Calculated properties

With DFT-LDA, we obtain for triclinic C<sub>18</sub>H<sub>12</sub>ClN<sub>3</sub>O<sub>3</sub> (P-1, no. 2) (at a pressure of 8 GPa) a volume of 7.3 Å³/atom. Measurements on C18H12ClN3O3 (P-1) at ambient pressure find a volume of 10.51 Å³/atom (293 K, diffraction). Calculations on triclinic NbO<sub>10</sub>V<sub>3</sub> (P1, no. 1) (at a pressure of 6 GPa) with DD-PBE0 yield a computed smallest direct gap of 2.626 eV. Calculations on rhombohedral Hf<sub>3</sub>S<sub>8</sub>V (R-3m, no. 166) with DFT-LDA (remark: doubtful) yield a magnetic moment of 0.08 μB/atom. With r²SCAN, we obtain for trigonal actinium(III) oxide (Ac<sub>2</sub>O<sub>3</sub>) (P-3m1, no. 164) ((0001) biaxial strain, ε<sub>∥</sub> = -3%, ε<sub>⊥</sub> = 0) an electron effective mass of 0.91 m_e.